Simulation summary

CrSeTe (P3m1) by rev-vdW-DF2 -> cell length a 3.604 Å, cell parameter along the c axis 6.039 Å, D_calc 6.322 g/cm3, average nearest-neighbour interatomic distance 2.544 Å, average spacing between adjacent layers 6.039 Å
magnesium titanate, free-standing 2D crystal by DFT-r2SCAN -> cell length a 5.150 Å, z_max − z_min of the atomic positions 3.028 Å
ordered In₀.₇₅Ga₀.₂₅Se (P3m1) by PBE+D3(BJ) -> cell length a 3.959 Å, cell parameter along the c axis 32.82 Å
α-HGaO2 (Pnma) by DFT-PBEsol -> cell length a 9.809 Å, length of lattice vector b 2.975 Å, cell parameter along the c axis 4.466 Å; vs experiment: a = 9.779, b = 2.966, c = 4.516 Å (diffraction, on the paper's own axes)
ZnS (R3m), Sb substituting for S (site 1 of 3), 1 in 12 by DFT (LDA) -> cell length a 3.753 Å, cell parameter along the c axis 28.11 Å, ⟨d⟩ from the doped site to its 4 NNs 2.495 Å, change in cell volume per atom 3.058 %
CNNbZr (R3m) by DFT-PBEsol -> cell length a 3.184 Å, cell parameter along the c axis 15.66 Å, D_calc 7.614 g/cm3, average nearest-neighbour interatomic distance 2.233 Å, min. internuclear distance 2.204 Å
Ge₆Si₅Sn (Cm) by DFT-PBEsol -> cell length a 13.23 Å, length of lattice vector b 3.993 Å, cell parameter along the c axis 11.29 Å
CoIn₂Na₃O₆ (C2/m) by DFT-r2SCAN -> cell length a 5.427 Å, length of lattice vector b 9.398 Å, cell parameter along the c axis 5.654 Å, D_calc 5.512 g/cm3, average nearest-neighbour interatomic distance 2.104 Å, conventional unit cell angle β 108.6 °